Calculated properties

- tetragonal As2BaCoNi in I-4m2, no. 119, lattice fixed to that of BaCoNiP2: SevenNet-0 (machine-learned potential) (remark: without LO-TO splitting) top zone-centre optical mode 253 1/cm
- tetragonal InTi3 in I4/mmm, no. 139, +1% [001] uniaxial strain: LDA (remark: without LO-TO splitting) top zone-centre optical mode 270 1/cm
- WCu2Ni in I4/mmm: HISS (remark: without LO-TO splitting) top zone-centre optical mode 276 1/cm
- B27 SiTi, (001) plane strained biaxially by +0.5%: SevenNet-l3i5 (machine-learned potential) (remark: without LO-TO splitting) top zone-centre optical mode 432 1/cm
- rhombohedral CoNiO2 in R-3m, no. 166, (0001) plane strained biaxially by +1.2%: PBEsol (remark: without LO-TO splitting) top zone-centre optical mode 724 1/cm
- tetragonal CaNi2O7Sn2 in I4/mmm, no. 139: HSE06 (remark: not the ground state; without LO-TO splitting) top zone-centre optical mode 861 1/cm
- tetragonal GeNbNi in P4/nmm, no. 129: PET-OMat-S (machine-learned potential) (remark: without LO-TO splitting) top zone-centre optical mode 295 1/cm
- MgPdTe in F-43m: PBEsol (remark: without LO-TO splitting) top zone-centre optical mode 202 1/cm
- orthorhombic ordered Si0.5Ge0.125Sn0.375 in Cmm2, no. 35, (001) biaxial strain, ε_∥ = +4.5%, ε_⊥ = 0: PBEsol (remark: without LO-TO splitting) top zone-centre optical mode 368 1/cm
- monoclinic BaCl5La in C2/c, no. 15: r2SCAN (remark: without LO-TO splitting) top zone-centre optical mode 251 1/cm
- tetragonal Ag2CuSiTe4 in I-42m, no. 121, +2% [001] uniaxial strain: PET-OMAD-S (machine-learned potential) (remark: without LO-TO splitting) top zone-centre optical mode 324 1/cm
- NbIrRhPt in Pmmm: PBEsol (remark: without LO-TO splitting) top zone-centre optical mode 207 1/cm
- tetragonal Ge3Ru2, (001) plane strained biaxially by +1.5%: r2SCAN (remark: without LO-TO splitting) top zone-centre optical mode 315 1/cm
- Cs2HfBr5I in I4mm, -2% uniaxial strain along [110]: r2SCAN (remark: without LO-TO splitting) top zone-centre optical mode 196 1/cm
- α-OPb in P4/nmm, no. 129, -3% [001] uniaxial strain: rev-vdW-DF2 (remark: without LO-TO splitting) top zone-centre optical mode 391 1/cm
- tetragonal CuMg4Rh in I422, no. 97, shear strain of +2.25% between the [110] and [001] directions: r2SCAN (remark: without LO-TO splitting) top zone-centre optical mode 290 1/cm
- Sc3NiCu2 in Cmmm, at 8 GPa: r2SCAN (remark: without LO-TO splitting) top zone-centre optical mode 266 1/cm
- half-Heusler LuNiSb in F-43m, no. 216: PBEsol (remark: without LO-TO splitting) top zone-centre optical mode 196 1/cm
- orthorhombic Ge5Pb3 in Pmm2, no. 25: SevenNet-l3i5 (machine-learned potential) (remark: without LO-TO splitting) top zone-centre optical mode 221 1/cm
- trigonal Ga2In2PSb3 in P3m1, no. 156, +1.6% [0001] uniaxial strain: r2SCAN (remark: without LO-TO splitting) top zone-centre optical mode 306 1/cm
- alpha-Ge3N4, (11-20) plane strained biaxially by +2.4%: r2SCAN (remark: without LO-TO splitting) top zone-centre optical mode 868 1/cm [expt.: unstrained Ge3N4 (Fd-3m): highest zone-centre phonon = 854 cm⁻¹ (polycrystal, Raman)]
- monoclinic Ag2GeHgSSe3 in Cm, no. 8, (001) plane strained biaxially by +1%: PBEsol (remark: without LO-TO splitting) top zone-centre optical mode 337 1/cm
- orthorhombic MgPbS3Sn in Imm2, no. 44: PBEsol (remark: without LO-TO splitting) top zone-centre optical mode 248 1/cm
- orthorhombic ordered Rb0.75Na0.25I in Cmmm, no. 65: PBEsol (remark: without LO-TO splitting) top zone-centre optical mode 109 1/cm